Computed values

Q: What does DFT (PBE) give for gamma-lithium aluminate?
A: The theoretical minimum vertical band gap is 4.662 eV.

Q: What does HSE06@PBE give for a (100)-cut slab of Cl4 H2 Mg3 (approximately 7 Å thick, indexed in the ordered unit cell, with F on the outermost Cl sites)?
A: The theoretical minimum vertical band gap is 5.952 eV.

Q: What does hybrid DFT (HSE06) give for a 2D sheet of orthorhombic tin monoxide (SnO) [Pmn21] (1-layer)?
A: The theoretical minimum vertical band gap is 3.718 eV.
As measured, bulk SnO (P4/nmm) has a smallest direct gap of 2.27 eV.

Task: estimate the DFT (PBE) result for a (110) slab of galena (lead sulfide) (8.5 Å thick film).
Answer: theoretical minimum vertical band gap 1.494 eV
When bulk PbS (rocksalt, Fm-3m) is measured, the smallest direct gap is 0.41 eV (300 K).

Task: estimate the PBEsol+D3(BJ) result for trigonal Ga1 In1 Se2 [P-3m1].
Answer: theoretical minimum vertical band gap 0.307 eV

Task: estimate the DFT (LDA) result for a 2D sheet of tetradymite Bi2Te2S (2L).
Answer: theoretical minimum vertical band gap 0.640 eV
In the lab, bulk Bi2Te2S (R-3m) shows a band gap of 0.22 eV (polycrystal, from the Seebeck coefficient against temperature).

Task: estimate the hybrid DFT (HSE06) result for a sheet of ScAgP2S6 [P-31c] (2 layers).
Answer: theoretical minimum vertical band gap 3.063 eV

Q: What does HSE06@PBE give for a 2D sheet of monoclinic Cl4 Mg1 Zn1 [C2/m] (1-layer)?
A: The theoretical minimum vertical band gap is 6.147 eV.

Task: estimate the HSE06@PBE result for a 2D sheet of monoclinic S5 Se3 W4 [Cm] (1-layer).
Answer: theoretical minimum vertical band gap 2.356 eV

Task: estimate the DFT (PBEsol) result for the monoclinic As1 Ga2 N1(010) surface [Cm] (16.0 Å thick film).
Answer: theoretical minimum vertical band gap 1.111 eV

Task: estimate the SCAN result for a sheet of BiSb3Se3Te3 [Cm] (2 layers).
Answer: theoretical minimum vertical band gap 0.473 eV

Q: What does PBE+D3 give for MgZnO2 [R-3m]?
A: The theoretical minimum vertical band gap is 2.621 eV.
Experiment gives MgZnO2 (alloy, P63mc) a band gap of 4.5 eV (film).

Q: What does HSE06@PBE give for a sheet of orthorhombic SiP [Cmc21] (1 layer)?
A: The theoretical minimum vertical band gap is 2.600 eV.
Measurements on bulk SiP (Cmc21) find a band gap of 1.71 eV.

Q: What does optB86b-vdW give for a sheet of 3R-MoSe2 [R3m] (2 layers)?
A: The theoretical minimum vertical band gap is 1.485 eV.
In the lab, bulk MoSe2 (P63/mmc) shows a smallest direct gap of 1.54 eV (spectroscopic ellipsometry).

Q: What does DFT (PBEsol) give for the orthorhombic As4 Sr3(010) surface [Fdd2] (4.4 Å thick film)?
A: The theoretical minimum vertical band gap is 1.111 eV.

Task: estimate the GLLB-SC result for a 2D sheet of trigonal Hf3 S4 Se4 Zr1 [P3m1] (2L).
Answer: theoretical minimum vertical band gap 1.345 eV

Q: What does DFT (PBEsol) give for a (001) slab of tetragonal HZO (HfZrO4) [P-421m] (6.4 Å thick film)?
A: The theoretical minimum vertical band gap is 4.060 eV.

Task: estimate the DFT (PBE) result for a (110) slab of zinc selenide (ZnSe) (9.8 Å thick film).
Answer: theoretical minimum vertical band gap 1.941 eV
In experiments on bulk ZnSe (cubic, F-43m), the band gap is 2.67 eV (300 K).

Q: What does GLLB-SC give for the CuPt-ordered InAlP2(11-20) surface [R3m] (6.1 Å thick film)?
A: The theoretical minimum vertical band gap is 1.716 eV.
As measured, Al0.5In0.5P (alloy, F-43m) has a smallest direct gap of 2.61 eV (film, 6e+17 carriers per cm³, p-type cladding layer in laser structure, photoreflectance).

Q: What does hybrid DFT (HSE06) give for the trigonal Cd1 Hg1 S2(11-20) surface [P3m1] (8.3 Å thick film)?
A: The theoretical minimum vertical band gap is 2.334 eV.

Q: What does DFT (PBEsol) give for the trigonal Al1 Ga1 N3 Sc1(11-20) surface [P3m1] (6.4 Å thick film)?
A: The theoretical minimum vertical band gap is 2.008 eV.

Task: estimate the DFT (r2SCAN) result for trigonal platinum disulfide (PtS2) [P-3m1] (remark: doubtful: the gap is so narrow that the bands may be crossed or inverted).
Answer: theoretical minimum vertical band gap 0.810 eV

Task: estimate the DFT (PBE) result for a (001) slab of orthorhombic hafnium oxide (HfO2) [Pbca] (10.1 Å thick film).
Answer: theoretical minimum vertical band gap 3.761 eV
As measured, bulk HfO2 (monoclinic, P21/c) has a smallest direct gap of 5.61 eV (powder, 300 K, diffuse reflectance).

Task: estimate the HSE06@PBE result for a 2D sheet of orthorhombic aluminum oxychloride (AlOCl) [Pmmn] (2L).
Answer: theoretical minimum vertical band gap 7.468 eV